At the PBEsol+DMFT level, NiTiLa<sub>2</sub>O<sub>6</sub> in R-3, No. 148 shows a max. long-lived d moment (PM state) of 1.837 Bohr magnetons and a maximum short-time (τ = 0) d-shell moment of 1.888 Bohr magnetons.

At the PBEsol level, AlScAg<sub>2</sub>O<sub>4</sub> in R-3m, No. 166 (remark: doubtful) shows a directionally averaged hole effective mass (harmonic mean) of 1.033 m₀.

At the PBEsol level, Ni3Ti-type Pt<sub>3</sub>Ti (under biaxial strain of +1.5% in the (10-10) plane, other dimensions fixed) shows a mean density of states in a window of roughly ±0.4 eV centred on E<sub>F</sub> of 0.562 states/eV per atom, an E(ε) − E(0) of 11.45 meV atom⁻¹ and a mean in-plane stress σ<sub>∥</sub> (positive = tensile) of 8.401 GPa.

According to rev-vdW-DF2, ordered MoTe<sub>1.75</sub>Se<sub>0.25</sub> in Cm, No. 8 has a calculated VBM–CBM gap of 0.65 eV.

According to r2SCAN+rVV10, AlNi<sub>3</sub>Mn<sub>2</sub>S<sub>8</sub> in R-3m, No. 166 has a net spin moment of 0.46 μ_B/atom.

At the WC level, rock-salt LiBr in Fm-3m (remark: doubtful: it includes the strain energy of another functional's geometry) shows an energy relative to wurtzite of -18.75 meV atom⁻¹.

At the SCAN+rVV10 level, C<sub>6</sub>Br<sub>3</sub>F<sub>3</sub> in C2/c, No. 15 shows a calculated VBM–CBM gap of 3.22 eV.

According to PET-MAD-S 1.6 (machine-learned potential), Pb<sub>2</sub>V<sub>6</sub>O in P-3m1, No. 164 has an average volume per atom of 14.6 Å³/atom.

At the SG4 level, TlNO<sub>2</sub> in P3<sub>1</sub>21, No. 152 (+1.2% (0001) biaxial strain) shows an electron band mass of 1.10 m₀.

At the MS-B86bl level, Ni<sub>5</sub>Zn in Cmmm, No. 65 shows a mean density of states in a window of roughly ±0.2 eV centred on E<sub>F</sub> of 0.899 states/eV per atom, a spin polarization near the Fermi level of -55.28 % and a maximum local spin moment of 0.550 Bohr magnetons.

According to HSE06, Al<sub>5</sub>NiCoTa in Pmm2, No. 25 has a mean density of states in a window of roughly ±0.2 eV centred on E<sub>F</sub> of 0.305 states/eV per atom, a G<sub>H</sub> of 77.80 GPa, a VRH Young's modulus of 198.4 GPa, a polycrystalline Poisson's ratio ν (Hill average) of 0.275, a longitudinal wave velocity of the polycrystalline aggregate of 6.211 km/s and a polycrystalline shear wave velocity of 3.458 km/s.

According to r2SCAN, Li<sub>2</sub>RbBrCl<sub>2</sub> in Immm, No. 71 (+0.8% uniaxial strain parallel to [010]) has an average volume per atom of 24.6 Å³/atom.

At the r2SCAN+D4+SOC level, CaAgSb in Pnma (remark: doubtful: the gap is so narrow that the bands may be crossed or inverted) shows a calculated VBM–CBM gap of 0.09 eV.

According to PBEsol, Bi<sub>2</sub>Fe<sub>2</sub>Ra in I4/mmm, No. 139 (keeping the RaMn<sub>2</sub>Bi<sub>2</sub> lattice) has a calculated VBM–CBM gap of 0.00 eV.

According to rigid-ion Morse (force field), Al<sub>4</sub>BaO<sub>7</sub> in C2/c, No. 15 (+3.6% strain along [001], no Poisson relaxation) has an E(ε) − E(0) of 8.368 meV atom⁻¹ and a uniaxial normal stress (compression negative) of 5.583 GPa.

According to B1WC, Al<sub>3</sub>In<sub>2</sub>NP<sub>4</sub> in R3m, No. 160 has a calculated minimum direct band gap of 0.578 eV.

At the SevenNet-0 (machine-learned potential) level, Co<sub>3</sub>Fe<sub>2</sub>V<sub>2</sub> in R3m, No. 160 shows an average volume per atom of 11.7 Å³/atom.

At the GFN1-xTB (tight binding) level, MgCu<sub>2</sub>Cl<sub>4</sub> in Fmm2, No. 42 shows a calculated VBM–CBM gap of 2.00 eV.

According to HSE06, Rh<sub>2</sub>ScLaTe<sub>2</sub> in P-4m2, No. 115 has a calculated VBM–CBM gap of 0.91 eV.

According to PBEsol, CdCu<sub>2</sub>GeS<sub>2</sub>Te<sub>2</sub> in C2, No. 5 has an average volume per atom of 23.5 Å³/atom.

According to r2SCAN+rVV10, BN in Fmm2 (+1.5% shear strain between [100] and [010]) has a directionally averaged hole effective mass (harmonic mean) of 0.928 m₀, an E(ε) − E(0) of 0.083 meV atom⁻¹ and a shearing stress (τ) of 0.196 GPa.

At the G0W0+BSE level, Sc<sub>2</sub>Si<sub>4</sub>O<sub>11</sub> in P-1, No. 2 (+0.8% uniaxial strain parallel to [100]) shows a lowest direct exciton binding energy of 1.738 eV, an energy of the first bright exciton of 6.346 eV and a real part of the complex refractive index at 589 nm with excitonic effects of 1.619.

At the EAM (force field) level, TaW6Cu in P4/mmm shows a G<sub>H</sub> of 123.9 GPa, a VRH Young's modulus of 318.5 GPa, a C11 of 419.7 GPa, a C12 of 151.3 GPa, a C13 of 175.1 GPa and a C33 of 388.6 GPa.

At the SevenNet-0 (machine-learned potential) level, IrGdCa<sub>2</sub> in Cmcm, No. 63 (remark: without LO-TO splitting) shows a highest-frequency Γ mode without LO–TO splitting of 174 cm⁻¹.

According to PBEsol, HgCd<sub>2</sub>MgTe<sub>4</sub> in P3m1, No. 156 (P3m1-ordered, unlike-pair fraction 40%) has an energy difference ΔE with respect to the P3m1 arrangement having 20% dissimilar-atom pairs of -0.930 meV atom⁻¹.

Measurements on TaKO3 (Pm-3m) find a volume of 12.69 Å³/atom (298 K, diffraction). According to CHGNet 0.3.0 (machine-learned potential), perovskite TaKO<sub>3</sub> has an average volume per atom of 13.1 Å³/atom.

At the r2SCAN level, L12 Fe3Ga in Pm-3m shows a calculated VBM–CBM gap of 0.00 eV.

Measurements on unstrained AlMnGe (Cu2Sb type, P4/nmm) find an ordered moment of 1.7 μB (for Mn, M(I) site). At the PBEsol level, Cu2Sb-type AlMnGe in P4/nmm, No. 129 (-0.5% uniaxial strain parallel to [100]) shows a mean density of states in a window of roughly ±0.2 eV centred on E<sub>F</sub> of 0.566 states/eV per atom, a spin polarization near the Fermi level of -45.07 %, a maximum local spin moment of 1.805 Bohr magnetons, an E(ε) − E(0) of 0.100 meV atom⁻¹ and a uniaxial normal stress (compression negative) of -0.550 GPa.

According to MGGAC, MgCd4S2Se3 in R3m has an electron band mass of 0.19 m₀.

At the HSE06 level, SnFeAgSe<sub>4</sub> in Imma, No. 74 shows a ΔH<sub>f</sub> of -0.28 eV per atom.

According to rev-vdW-DF2, Ga<sub>3</sub>Se<sub>4</sub> in R-3m, No. 166 has a ΔH<sub>f</sub> of -0.46 eV per atom.

According to r2SCAN, ordered Sn<sub>0.5</sub>Si<sub>0.125</sub>Ge<sub>0.375</sub> in R3m, No. 160 (+1.5% uniaxial strain parallel to [0001]) has a lattice constant a of 4.292 Å, a unit cell dimension c of 43.19 Å, a density of 5.210 g/cm^3, an average distance from each atom to its closest neighbor of 2.602 Å, a min. Si–1NN distance of 2.577 Å and a first-shell Si bond distance (max.) of 2.631 Å.